DFT results

Crystal & Symmetry & System & Functional & Remark & Result & expt. \\
\hline
Pt2Ga3 & P-3m1 & (0001) surface, 15.7 Å film & PBEsol & - & average distance from each atom to its closest neighbor 2.559 Å; slab thickness between the outermost nuclei 14.07 Å; shortest interatomic distance 2.496 Å & - \\
PbSbS2Br & C2/m & (100) surface, 13.7 Å film & r²SCAN & - & surface formation energy 0.14 J m-2 & - \\
Al2Ga4P3SbAs2 & Cm, no. 8 & - & LDA & - & CBM effective mass 0.21 m0 & - \\
GaBP2 & R3m, no. 160 & - & PBEsol & doubtful & computed largest energy gap near the Fermi level 0.398 eV; computed occupied-unoccupied gap 0.398 eV & - \\
Si3GeC2 & Cc, no. 9 & (010) slab, 15.2 Å thick film & HSE06 & - & computed energy band gap 0.34 eV & - \\
MoWN2 & P3m1, no. 156 & neutral B interstitial, 36-atom simulation cell & PBE & - & largest atomic shift in the host crystal 1.102 Å & - \\
VS2 (vanadium(IV) sulfide) & P-3m1, no. 164 & 2D form, 1-layer & PBE+D3(BJ) & - & near-Fermi-level density of states (DOS, window half-width ≈ 0.2 eV) 0.783 states/eV per atom & - \\
SnSiGe2 & P3m1, no. 156 & (11-20) slab, 6.2 Å slab, dangling bonds saturated with H & PBE & - & computed direct gap Eg,dir 2.073 eV & - \\
SiGeN2O & P21, no. 4 & (100) slab, 14.3 Å thick film & LDA & - & surface formation energy 1.92 J m-2 & - \\
antiferrodistortive strontium titanium trioxide & - & - & CHGNet 0.3.0 (machine-learned potential) & - & average volume per atom 12.3 Å^3/atom & volume 11.84 Å³/atom (diffraction) \\
Pb2SSe & R-3m, no. 166 & (11-20) slab, 4.3 Å thick film & PBE & - & conduction band minimum below the vacuum level 3.13 eV & - \\
GeSe & I4/mmm & - & rev-vdW-DF2 & - & average volume per atom 22.1 Å^3/atom & GeSe (Pnma): volume 22.91 Å³/atom (diffraction) \\